Simulation summary

| Formula | Space group | System | Theory | Remark | Result | experimental value |
|---|---|---|---|---|---|---|
| H2Br3 | Fdd2 | - | rVV10 | without LO-TO splitting | highest phonon wavenumber at q = 0 (without LO–TO splitting) 4286 1/cm | - |
| SrIn2S4 (strontium indium sulfide) | I422 | - | DFT (PBEsol) | - | frequency of the lowest Γ-point optical mode (negative values denote imaginary frequencies) 51.84 1/cm; mean electronic dielectric constant ε∞ 5.958; directionally averaged long-wavelength refractive index 2.441; refractive index difference ne − no 0.324 | - |
| YZnSi | I4_1md | lattice parameters set to LaZnSi values | rVV10 | - | mean density of states in a window of roughly ±0.2 eV centred on EF 0.460 states/eV per atom | - |
| BaSrHf2O6 | R3 | - | TPSSh | - | calculated band gap 5.57 eV | - |
| InGaB2N4 | I-42m | - | DD-RSH-CAM | - | calculated band gap 3.71 eV | - |
| KLi2SbS4 | I-42m | - | hybrid DFT (HSE06) | - | calculated direct gap Eg,dir 3.300 eV | - |
| LaNiO2 | P4/mmm | -3% biaxial strain in the (100) plane | WC | - | calculated band gap 0.00 eV | - |
| AlB4N5 | I-4m2 | - | evGW0@r2SCAN | - | calculated band gap 4.79 eV | - |
| WP2 (tungsten diphosphide) | Cmc2_1 | applied [010]–[100] shear of +2.25% | DFT (PBEsol) | - | electron-phonon resistivity at 300 K 36.2 μΩ cm | - |
| Ti3Zn2Ga | P4/mmm | +1.5% biaxial strain in the (001) plane, other dimensions held | DFT (PBEsol) | - | mean density of states in a window of roughly ±0.2 eV centred on EF 0.973 states/eV per atom; strain-induced change in total energy 5.503 meV per atom; average in-plane normal stress (+ tensile, − compressive) 3.701 GPa | - |
| Ga3AlNAs3 | Pm | - | DFT (PBEsol) | - | E_form -0.30 eV atom⁻¹ | - |
| Sr2ZrTiO6 | C2/m | +1.6% (001) biaxial strain | DFT (PBEsol) | - | calculated direct gap Eg,dir 2.640 eV | - |
| D022 VNi3 | I4/mmm | -0.75% biaxial strain in the (001) plane | r2SCAN+rVV10 | - | atomic volume 10.7 A^3/atom | unstrained VNi3 (I4/mmm): volume = 11.31 Å³/atom (diffraction) |
| Al2Ga2As3Sb | Amm2 | - | OFR2 | - | harmonic mean of the directional hole effective masses 0.163 m0 | - |
| pyrite-type magnesium peroxide | - | [001] axis strained uniaxially by -1.5% | AM05 | - | strain-induced change in total energy 1.629 meV per atom; uniaxial stress σ (positive in tension) -3.386 GPa | - |
| CrAuTe4 | P2/m | - | DFT (r2SCAN) | not the ground state | net magnetic moment μ 0.50 μ_B/atom | - |
| PtZn2Si | P6_3/mmc | - | BEEF-vdW | - | atomic volume 15.7 A^3/atom | - |
| pyrite-type tin dioxide | Pa-3 | - | DFT-LDA | - | frequency of the lowest Γ-point optical mode (negative values denote imaginary frequencies) 114.7 1/cm | - |
| SiGe | R-3m | +1.5% (0001) biaxial strain | DFT (PBEsol) | - | strain-induced change in total energy 5.627 meV per atom; average in-plane normal stress (+ tensile, − compressive) 2.753 GPa | - |
| MoAl | P4/nmm | - | DFT (PBEsol) | - | in-plane ρ0 × λ (⊥ c) 10.83 10⁻¹⁶ Ω m²; out-of-plane (c-axis) ρλ product 19.04 10⁻¹⁶ Ω m² | - |
| CsRb2KH4 | Cmmm | - | DFT-LDA | - | E_form -0.28 eV atom⁻¹ | - |
| Ti3MoWAl | I4/mmm | - | DFT (PBEsol) | - | atomic volume 15.7 A^3/atom | - |
| LaYPtRh | Amm2 | - | r2SCAN+SOC | - | atomic volume 23.0 A^3/atom | - |
| La2AuO2 | I4/mmm | - | DFT (r2SCAN) | - | mean density of states in a window of roughly ±0.2 eV centred on EF 0.297 states/eV per atom; directionally averaged bare plasma frequency 3.242 eV; bare in-plane plasma frequency ωp,ab 3.957 eV; bare c-axis plasma frequency ωp,c 0.462 eV; (ρλ)_avg over directions 26.01 10⁻¹⁶ Ω m²; in-plane ρ0 × λ (⊥ c) 17.45 10⁻¹⁶ Ω m² | - |